Computed values

* B2 TiRu (Pm-3m), +1% biaxial strain in the (001) plane: GGA-PBE ρ_0λ within the basal plane 14.91 10⁻¹⁶ Ω m², ρλ along the c-axis 14.66 10⁻¹⁶ Ω m², total energy per atom referenced to zero strain 4.050 meV/atom, average in-plane stress (tensile positive) 4.430 GPa
* tetragonal ScLuP₂O₈ (I-4m2): GGA-PBEsol E_form -3.1 eV atom⁻¹
* otavite (cadmium carbonate) (R-3c), uniaxial strain ∥ [0001]: -0.75%: PET-OMAD-S (machine-learned potential) volume 11 Å3/atom; vs lab value: unstrained CdCO3 (R-3c): volume 11.39 Å³/atom (diffraction)
* NbTaMo2 (Cmmm): GGA-PBEsol volume 16 Å3/atom
* NiAs-type CuSn (P6₃/mmc): r²SCAN (remark: without LO-TO splitting) highest Γ-point phonon frequency 231 cm-1
* rhombohedral GaBAsSb (R3m): LDA theoretical bandgap 0.6 eV
* orthorhombic magnesium selenide (MgSe) (Cmc2₁): GGA-PBEsol Hill shear modulus 14.59 GPa, E_VRH 39.74 GPa, highest phonon frequency at q = 0 for the cell used in the calculation 311.0 cm-1, Poisson's ratio (Voigt–Reuss–Hill average) 0.362, v_L (polycrystal) 4.535 km/s, polycrystalline shear wave velocity 2.109 km/s
* Pb4TeSe3 (Pm-3m): GGA-PBEsol volume 30 Å3/atom
* tetragonal AgZr₂ (I4/mmm), +0.75% (001) biaxial strain: GGA-PBEsol a 3.242 Å, cell length c 11.79 Å, mass density 7.783 g/cc, average nearest-neighbor distance 2.985 Å, d_min(Ag–first shell) 2.985 Å, longest Ag–X distance (X = first-shell neighbor) 3.242 Å; vs lab value: unstrained AgZr2 (C11b, I4/mmm): a = 3.253 Å
* anatase titanium dioxide (I4₁/amd): GGA-PBEsol lowest optical phonon frequency at Γ (imaginary shown as negative) 139.5 cm-1, average electronic part of the relative permittivity 6.716, mean κ_lat (T = 300 K) 9.439 W/(m K), lattice contribution to the thermal conductivity normal to the c axis at room temperature 11.31 W/(m K), c-axis lattice thermal conductivity at room temperature 5.702 W/(m K), average lattice thermal conductivity of the isotopically pure crystal at room temperature 9.468 W/(m K); vs lab value: electronic permittivity 6.25 (anatase, at 600 nm); TiO2 (I41/amd): thermal conductivity 13.9 W/(m K) (film, 345 nm, in the basal plane, 295 K, beam-offset time-domain thermoreflectance), thermal conductivity 4.3 W/(m K) (film, 345 nm, along c, 295 K, time-domain thermoreflectance); TiO2 (anatase, I41/amd): thermal conductivity 5.7 W/(m K) (300 nm polycrystalline sputtered film, through-thickness, electrical conductivity below 3 S/m, pulsed light heating thermoreflectance)
* trigonal NbTaC (P3m1): r²SCAN E_form -0.7 eV atom⁻¹
* rhombohedral ordered Al₀.₂₅Sc₀.₂₅In₀.₅N (R-3m): PET-OMAD-S (machine-learned potential) E_form -0.7 eV atom⁻¹
* γ-titanium aluminide (P4/mmm): LAK volume 16 Å3/atom
* rocksalt scandium arsenide, P = 2 GPa: r²SCAN volume 20 Å3/atom; vs lab value: ScAs (Fm-3m) at ambient pressure: volume 20.39 Å³/atom (diffraction)
* tetragonal ordered In₀.₅Ga₀.₅N (P-4m2), -2% (110) biaxial strain: SevenNet-l3i5+D3(BJ) (machine-learned potential) total energy per atom referenced to zero strain 5.856 meV/atom, average in-plane stress (tensile positive) -3.539 GPa
* trigonal ordered Mg₀.₅Zn₀.₅S₀.₅Se₀.₅ (P3m1): GGA-PBEsol (remark: without LO-TO splitting) highest Γ-point phonon frequency 345 cm-1
* niningerite (magnesium sulfide): GGA-PBEsol Hill shear modulus 55.21 GPa, E_VRH 134.3 GPa, C11 154.4 GPa, C12 41.40 GPa, C44 54.35 GPa, highest phonon frequency at q = 0 for the cell used in the calculation 306.7 cm-1
* trigonal Al₃NP₂ (P3m1): GGA-PBE (remark: doubtful: the gap is so narrow that the bands may be crossed or inverted) theoretical bandgap 0.1 eV
* trigonal ordered Cd₀.₅Hg₀.₅Se (P3m1): PET-OMAD-S (machine-learned potential) volume 28 Å3/atom
* orthorhombic Mg₃Li₅ (Cmmm): PET-OMAD-S (machine-learned potential) K_0 22 GPa
* cubic AuLi₃O (Pm-3m): r²SCAN volume 12 Å3/atom
* trigonal Al₂Ru₃Ti (P-3m1): GGA-PBEsol N(E) within ~0.2 eV of E_F 0.597 states/eV per atom, Hill shear modulus 112.4 GPa, E_VRH 289.2 GPa, C11 379.9 GPa, C12 149.6 GPa, C13 145.9 GPa
* fluorite-type strontium chloride (Fm-3m): LDA lowest optical phonon frequency at Γ (imaginary shown as negative) 160.5 cm-1
* rhombohedral boron suboxide (B₆O) (R-3m), -3% (0001) biaxial strain: HSE06@PBE theoretical bandgap 3.0 eV
* zinc-blende ZnS (F-43m): TASK hole eff. mass (directional harmonic avg.) 0.443 m_e; vs lab value: hole mass 0.59 m_e (zincblende, 300 K)
* cubic PbSnSr₆O₂ (Fm-3m): PBEsol+D3(BJ) Debye temperature (elastic) 311.7 K
* tetragonal B₂NAs (P-4m2), P = 3 GPa: B3LYP theoretical E_g (direct) 1.554 eV
* w-boron nitride: GGA-PBE K_0 371 GPa; vs lab value: bulk modulus 400 GPa (wurtzite, 300 K)
* cristobalite-like boron phosphate: GGA-PBE volume 11 Å3/atom; vs lab value: volume 10.38 Å³/atom (diffraction)
* hexagonal cobalt(II) telluride (CoTe) (P6₃/mmc): PET-OMat-S (machine-learned potential) volume 17 Å3/atom
* GaBP2 (P3m1): LDA C33 325.3 GPa, C44 70.06 GPa, Poisson's ratio (Voigt–Reuss–Hill average) 0.204, estimated Vickers hardness (empirical correlation) 12.99 GPa, v_L (polycrystal) 7.732 km/s, polycrystalline shear wave velocity 4.717 km/s
* AuCu3-type YIn3 (Pm-3m), +1% biaxial strain in the (001) plane: r²SCAN volume 25 Å3/atom; vs lab value: unstrained YIn3 (Pm-3m): volume 24.33 Å³/atom (diffraction)